compound; symmetry; case; measured; theory; remark; result
Ga7InSe7S; P3m1; neutral missing Se atom (V_Se) (site 4 of 7), 48-atom cell; -; PBEsol+D3(BJ); -; "calculated widest gap in the density of states around E_F 0.336 eV; calculated energy of the lowest unoccupied state relative to the highest occupied state 0.336 eV"
Si2GeN4(010); P2_1/m; 7.5 Å film; -; hybrid DFT (HSE06); -; ionization potential 6.65 eV
Ni3Pt2Co; -; (100)-oriented slab, about 13 Å thick (on the ordered crystal's own axes), with Pd for the outermost Pt; -; PBE+rVV10L; -; "mean density of states in a window of roughly ±0.2 eV centred on E_F 1.399 states/eV per atom; spin polarization near the Fermi level -73.16 %; maximum site-projected spin moment 1.951 Bohr magnetons"
alpha-silicon nitride; P31c; substitutional Ce on the Si site (Ce_Si) (site 2 of 2), 1 in 12; undoped Si3N4 (P31c): optical gap 5.6 eV (powder, diffuse reflectance edge); r2SCANh; -; "calculated widest gap in the density of states around E_F 3.125 eV; calculated energy of the lowest unoccupied state relative to the highest occupied state 3.125 eV"
A15 AlMo3; -; neutral Al-on-Mo antisite defect (Al_Mo), 32-atom cell, Mo-rich; -; DFT (PBE); doubtful: it includes the strain energy of another functional's geometry; energy of formation 1.80 eV
AlInAsSb; R3m; neutral Al-on-Sb antisite defect (Al_Sb), 28-atom cell, from the pure elements; -; DFT (LDA); doubtful: it includes the strain energy of another functional's geometry; energy of formation 2.50 eV
Si4C(100); I-4m2; 3.5 Å film; -; DFT (r2SCAN); -; electron affinity χ 4.40 eV
ReSTe; F-43m; (001) surface, 15.1 Å film; -; DFT (r2SCAN); -; calculated band gap E_g 0.00 eV
SiGe; Pmma; (100) surface, 7.9 Å film, hydrogen-capped; -; PET-OMAD-S (machine-learned potential); -; surface energy γ relative to the bulk crystal and gas-phase H2 0.219 J m⁻²
lanthanum tantalate; I-4m2; -; -; DFT (PBEsol); -; "cell parameter a 4.017 angstrom; lattice constant c 11.90 angstrom; mass density 6.638 g/cm³; average distance from each atom to its closest neighbor 2.033 angstrom; La–neighbour distance averaged over the 6 closest atoms 2.413 angstrom"
Cd4Hg4Te3SSe4; R3m; -; -; DFT (PBE); -; E_mix (ref. CdHgSSe and CdHgTeSe, both R3m) 6.755 meV atom⁻¹
Au2La; Imma; neutral H at an interstitial site (H_i), 24-atom cell, La-rich; -; DFT (PBE); -; energy of formation 0.18 eV
Ga3Te2Se; -; 2D form; -; DFT (PBE); doubtful; electron affinity χ 3.79 eV
GaMnV2O6; R3; -; -; PET-OMat-S (machine-learned potential); doubtful: the cell and its end members may not have kept one structure; E_mix (ref. VMnO3 and VGaO3, both R32) -9.411 meV atom⁻¹
Mg4ZnO5; C2/m; neutral O vacancy (next to 4 Mg and 2 Zn), 30-atom cell; -; DFT (PBEsol); -; "calculated widest gap in the density of states around E_F 2.803 eV; calculated energy of the lowest unoccupied state relative to the highest occupied state 2.803 eV"
In2RbCsTe4; C2; substitutional Se on the Te site (Se_Te) (site 2 of 2), 1 in 16; -; MACE-MPA-0 (machine-learned potential); -; substitutional energy -0.30 eV
Al2NiCo; P2_1; -; -; MEAM (force field); without LO-TO splitting; ω_max(Γ) 448 cm⁻¹
InAl3N4; Pm-3m; neutral O at an interstitial site (O_i), 32-atom cell, from the pure elements; -; revTPSS; doubtful: it includes the strain energy of another functional's geometry; energy of formation 0.30 eV
Cu; Fm-3m; (001) surface, 7.1 Å film; Cu (Fm-3m): mean surface energy 1.7 J/m² (approximate, solid-vapour); DFT (PBE); doubtful: it includes the strain energy of another functional's geometry; γ_surf 1.47 J m⁻²
bismuth; -; (11-20)-oriented slab, about 9 Å thick, with Sb for the outermost Bi; -; DFT (PBE); -; work function φ 4.42 eV
Ru2TaSc(110); Fm-3m; 8.9 Å film; -; DFT (PBEsol); -; calculated band gap E_g 0.00 eV
Pt2HfS6; P-31m; 2D form, 1 layer; -; SCAN; -; calculated direct gap E_g,dir 1.886 eV
Sn3Ge3SeS2Te3; Cm; -; -; DFT (PBEsol); -; "Se–neighbour distance averaged over the 6 closest atoms 2.892 angstrom; S–neighbour distance averaged over the 6 closest atoms 2.842 angstrom"
Ge4Si(100); C2/m; 11.5 Å film, hydrogen-capped; -; HSE06@PBE; -; electron affinity χ 3.33 eV
B2 NiAl; Pm-3m; -; -; DFT (PBEsol); -; mean density of states in a window of roughly ±0.4 eV centred on E_F 0.431 states/eV per atom
InAlMg2; P2/m; neutral missing Al atom (V_Al), 32-atom cell, from the pure elements; -; DFT (PBE); doubtful: it includes the strain energy of another functional's geometry; energy of formation 0.42 eV
CdZnO2; P-4m2; -; -; hybrid DFT (HSE06); -; calculated band gap E_g 1.43 eV
CsTlClI; P4mm; (110) surface, 3.5 Å film; -; DFT (PBE); -; "average distance from each atom to its closest neighbor 3.179 angstrom; distance between the top and bottom atomic planes of the slab 0.000 angstrom; closest atom–atom distance 2.800 angstrom"
CuZn; R-3m; neutral Cu vacancy, 32-atom cell, Cu-rich; -; PET-MAD-S 1.6 (machine-learned potential); -; energy of formation 0.92 eV
AgAu2Pd3; Amm2; -; -; EAM (force field); -; "G_Hill 38.80 GPa; VRH Young's modulus 108.0 GPa; frequency of the highest optical mode at Γ in the computed cell 179.4 cm⁻¹"
AlW2Si3(110); P4mm; 6.9 Å film; -; PET-OMAD-S (machine-learned potential); -; γ_surf 2.39 J m⁻²
Al4Cu3(100); C2/m; 4.3 Å film; -; DFT (PBE); -; calculated band gap E_g 0.00 eV